formula  space group  case  method  result  measured
triclinic SiPCl  P1, No. 1  [001] axis strained uniaxially by +0.8%  r2SCAN+D3(BJ)  longest distance from Si to its first shell of neighbours 2.144 Å; mean transverse strain -0.114 %  -
In2AlN2As  Imm2  -  PET-MAD-S 1.6 (machine-learned potential)  elastic Debye temperature 362.2 K  -
In5GaTe2Se4  -  nanosheet, +3% equibiaxial in-plane strain  PET-OMat-S (machine-learned potential)  energy relative to the unstrained cell 11.94 meV/atom; mean in-plane stress, positive in tension 1.610 N/m  -
orthorhombic Hf2ZrTi2N5  Imm2, No. 44  ε_biax = +3% in the (001) plane  revTPSS  computed band gap 0.0 eV  -
monoclinic Bi3Sb  Pm, No. 6  [001] axis strained uniaxially by +1.5%  PBEsol  longest distance from Sb to its first shell of neighbours 3.009 Å; mean transverse strain -0.238 %  -
corundum-type In2O3  R-3c, No. 167  (0001) in-plane biaxial strain of +2%, no out-of-plane cell relaxation  WC  computed band gap 0.6 eV  unstrained In2O3 (corundum (α), R-3c): optical gap 3.7 eV
trigonal LaLuO3  P3m1, No. 156  -  r2SCAN  formation energy -3.7 eV per atom  -
orthorhombic Al3P2As  Imm2, No. 44  -  revPBE  hole mass (harmonic mean over directions) 0.323 m_e  -
trigonal Se  P3_121, No. 152  ε_biax = +1.5% in the (0001) plane  PET-OMat-S+D3(BJ) (machine-learned potential)  volume 26 Å³ per atom  unstrained Se (P3121): volume 26.10 Å³/atom (diffraction)
Cu3Au-type La3In  -  -  PBEsol  formation energy -0.3 eV per atom  -
tetragonal ordered Hf0.5Ti0.5O2  P-4m2, No. 115  using the HfZrO4 cell parameters  HSEsol  computed smallest direct gap 3.700 eV  -
LuMnFe11  Imm2  -  PBE  largest spin moment on one atom 2.650 μB  -
orthorhombic Ba3Ti2SnO9  Cmmm, No. 65  -  mBJ  computed smallest direct gap 3.172 eV  -
orthorhombic RuCoPtNi  Pmmm, No. 47  -  PBEsol  density of states within about 0.2 eV of the Fermi level 1.557 states/eV per atom; mean Fermi velocity 2.740 10⁵ m/s; spin polarisation near the Fermi level -6.95 %; largest spin moment on one atom 1.536 μB  -
Mo2SSe3  -  sheet, +4% uniaxial strain along a shortest lattice vector  r2SCAN  computed band gap 1.4 eV  -
hexagonal PtNi  P-6m2, No. 187  -  r2SCAN  magnetic moment 0.6 μB per atom  PtNi (disordered, Fm-3m): saturation moment per atom 0.25 μB (disordered, vibrating sample magnetometer)